## hexagonal BeCsAs (space group P-6m2)
revPBE0 results
calculated direct band gap: 2.402 eV

## tetragonal RhFeSi₂ (space group P4/mmm)
MACE-MPA-0 (machine-learned potential) results
bulk modulus B_0: 278 GPa

## monoclinic AgNCO (space group P2₁/m)
r2SCAN+D3(BJ)-ATM results
cell volume per atom: 14.4 Å³/atom
measured: volume 14.89 Å³/atom (diffraction)

## cubic ZnPtCoZr (space group F-43m)
rSCAN results
cell volume per atom: 15.4 Å³/atom

## tetragonal SnAlAgS₄ (space group I-4), +1.6% (001) biaxial strain, out-of-plane dimension fixed
GGA-PBEsol results
ε_s: 9.5

## trigonal Al₂InLuO₆ (space group P-3m1)
GGA-PBEsol results
hole conductivity effective mass (directional harmonic mean): 1.763 m_0
G_VRH: 91.89 GPa
Young's modulus (Voigt–Reuss–Hill average): 238.1 GPa
stiffness matrix element C11: 290.2 GPa
stiffness matrix element C12: 138.1 GPa

## tetragonal Co₂CaSiGe (space group I4mm)
r²SCAN results
N(E) within ~0.2 eV of E_F: 0.357 states/eV per atom
unscreened plasma energy averaged over polarisation directions: 3.917 eV
ħω_p,ab: 3.497 eV
bare c-axis plasma frequency ω_p,c: 4.644 eV
ρ_0λ averaged over transport directions: 17.57 10⁻¹⁶ Ω m²
ρ_0λ within the basal plane: 20.39 10⁻¹⁶ Ω m²

## tetragonal TiCo₂Si₂ (space group I4/mmm)
PET-OMat-S (machine-learned potential) results
remark: without LO-TO splitting
maximum zone-center phonon frequency (no LO-TO splitting): 528 cm⁻¹

## tetragonal Ga₂AgZr (space group P4/mmm), at p = 1.5 GPa
LDA results
cell volume per atom: 16.4 Å³/atom

## monoclinic ordered Cs₀.₅Rb₀.₅AuBrF₂ (space group Cm)
HSE results
remark: doubtful: it includes the strain energy of another functional's geometry
ΔH_f: -1.54 eV atom⁻¹

## tetragonal In₂TaTi₃ (space group P4/mmm), at p = 10 GPa
HISS+SOC results
remark: without LO-TO splitting
maximum zone-center phonon frequency (no LO-TO splitting): 285 cm⁻¹

## CdIrZn2 (space group I-4m2)
r²SCAN results
N(E) within ~0.2 eV of E_F: 0.325 states/eV per atom
avg. Fermi velocity v_F: 6.832 10⁵ m/s
unscreened plasma energy averaged over polarisation directions: 5.234 eV
ħω_p,ab: 5.298 eV
bare c-axis plasma frequency ω_p,c: 5.103 eV
ρ_0λ averaged over transport directions: 12.83 10⁻¹⁶ Ω m²

## monoclinic InSc₂Y₃N₆ (space group C2/m), ε_[010] = +2.4%, uniaxial
HSE results
calculated direct band gap: 1.700 eV

## Ga2Te5 (space group I4/m)
r²SCAN results
lowest zone-center optical phonon frequency (negative if imaginary): 64.58 cm⁻¹
orientation-averaged phonon thermal conductivity at 300 K: 2.776 W m⁻¹ K⁻¹
c-axis phonon thermal conductivity κ_ph at T = 300 K: 3.990 W m⁻¹ K⁻¹
isotropic average of the lattice thermal conductivity tensor at 300 K in the absence of isotopic disorder: 2.822 W m⁻¹ K⁻¹

## monoclinic InNaSTe (space group Cc)
BEEF-vdW results
calculated bandgap: 1.37 eV

## Nb2MoZn (space group P4/mmm), -2.25% uniaxial strain along [110], other dimensions held
HSE results
remark: without LO-TO splitting
maximum zone-center phonon frequency (no LO-TO splitting): 266 cm⁻¹

## Ru2PtNi (space group Pmm2)
r²SCAN results
ΔH_f: 0.02 eV atom⁻¹

## monoclinic ordered NaAlS₁.₅Te₀.₅ (space group C2)
vdW-DF3-opt2 results
cell volume per atom: 24.7 Å³/atom

## rhombohedral GaAg₂Sr (space group R-3m), ε_[1-100] = -1.6%, uniaxial
GGA-PBEsol results
calculated bandgap: 0.00 eV

## cubic Fe₃Si (space group Fm-3m), ε_[110] = -3.6%, uniaxial
MACE-MPA-0 (machine-learned potential) results
strain energy E_s: 10.47 meV atom⁻¹
stress along the uniaxial loading direction (positive for tension): -7.818 GPa

## monoclinic Zn₃Sb₆SeS₂ (space group Cm)
vdW-DF3-opt2 results
calculated bandgap: 0.33 eV

## hexagonal AuPtCa₂P₂ (space group P-6m2), biaxially strained by +1.5% in the (001) plane
SevenNet-0 (machine-learned potential) results
lowest zone-center optical phonon frequency (negative if imaginary): 28.82 cm⁻¹

## tetragonal Cu₂SrO₂ (space group I4₁/amd), ε_[001] = -2%, uniaxial
HSE results
calculated direct band gap: 3.281 eV
measured: unstrained Cu2SrO2 (tetragonal, I41/amd): band gap 3.3 eV (direct)

## triclinic Mo₅Ti (space group P-1)
r2SCAN+SOC results
N(E) within ~0.4 eV of E_F: 0.562 states/eV per atom

## rhombohedral ordered Mg₀.₇₅Zn₀.₂₅Se (space group R-3m), at p = 10 GPa
r²SCAN results
ΔV/V_0: -10.65 %

## cubic Sc₄C₃ (space group I-43d)
r²SCAN results
lattice constant a: 7.203 angstrom
density: 3.837 g/cm³
mean nearest-neighbor separation: 2.251 angstrom
measured: a = 7.207 Å (anti-Th3P4 type)

## Si5C (space group P3m1)
r²SCAN results
cell volume per atom: 16.8 Å³/atom

## trigonal HgCd₂Mg₃Te₆ (space group P3m1)
MVS results
electron band mass: 0.22 m_0

## rhombohedral Al₃B₂As₅ (space group R3m)
r²SCAN results
remark: without LO-TO splitting
maximum zone-center phonon frequency (no LO-TO splitting): 664 cm⁻¹

## monoclinic ordered Sc₀.₂₅In₀.₂₅Al₀.₅N (space group C2/m)
r²SCAN results
lowest zone-center optical phonon frequency (negative if imaginary): 169.3 cm⁻¹
orientation-averaged phonon thermal conductivity at 300 K: 13.18 W m⁻¹ K⁻¹
isotropic average of the lattice thermal conductivity tensor at 300 K in the absence of isotopic disorder: 13.19 W m⁻¹ K⁻¹

## LuPdCuSn (space group F-43m), on the lattice of ScPdCuSn
PET-MAD-S 1.6 (machine-learned potential) results
remark: without LO-TO splitting
maximum zone-center phonon frequency (no LO-TO splitting): 159 cm⁻¹

## cubic BiMo₃ (space group Pm-3n)
SCAN+rVV10 results
remark: doubtful
N(E) within ~0.2 eV of E_F: 0.720 states/eV per atom